wurtzite AlP (P63mc), (10-10) surface, 16.6 Å film by PET-OMAD-S+D3(BJ) (machine-learned potential) -> surface energy σ 1.17 J m-2
C1 Cr2 Mo2 N3 (P3m1, no. 156), substitutional W impurity at the Mo site (W(Mo)) (next to 3 C and 3 N), W doping level: 25% by PBEsol -> near-Fermi-level density of states (DOS, window half-width ≈ 0.4 eV) 0.515 states/eV per atom
KBBF (KBe₂BO₃F₂) (R32, no. 155), neutral K vacancy (V(K)), 36-atom cell, chemical potentials of the pure elements by revPBE (remark: doubtful: it includes the strain energy of another functional's geometry) -> E_form 6.07 eV
Cd2 Se1 Te1 (P-4m2, no. 115), substitutional As impurity at the Se site (As(Se)), substitution level 1/8 by B3LYP -> calculated electronic gap between occupied and empty levels 0.580 eV, M_tot per cell 1 μ_B, largest local spin magnetic moment μ_spin 0.195 μ_B
Al2PAs (R-3m), neutral Al-on-P antisite, 52-atom cell by PBE+D3(BJ) -> near-Fermi-level density of states (DOS, window half-width ≈ 0.4 eV) 0.295 states/eV per atom
BaSnF4 (P4/nmm), Ga substituting for Sn, 1 in 4 by PBE0@PBE -> calculated electronic gap between occupied and empty levels 2.639 eV, M_tot per cell 1 μ_B, largest local spin magnetic moment μ_spin 0.330 μ_B
magnesium cadmium zinc sulfide (Mg₂CdZnS₄) (Pm, no. 6) by PBEsol -> V/N 22.2 Å3/atom
wurtzite InAs (P63mc) by PBE -> V/N 29.6 Å3/atom [experimental value: InAs (F-43m): volume = 27.79 Å³/atom (diffraction)]
Ta-Cu compound TaCu (R-3m, no. 166), (10-10)-oriented surface, 4.8 Å thick by PBEsol -> near-Fermi-level density of states (DOS, window half-width ≈ 0.2 eV) 0.871 states/eV per atom
HfTaNb2N4 (P3m1), (11-20) surface, 6.0 Å film by r2SCAN (remark: doubtful: it includes the strain energy of another functional's geometry) -> surface energy σ 2.61 J m-2
cadmium mercury sulfide (CdHgS₂) (P3m1, no. 156), (11-20)-oriented surface, 4.2 Å thick by PBEsol -> mean NN distance 2.442 Å, separation of the film's two opposite outermost atomic planes 2.465 Å, shortest interatomic distance 2.440 Å
Mg-In compound Mg₅In (P-62m, no. 189), (10-10)-oriented surface, 14.4 Å thick by revPBE -> workfunction 2.86 eV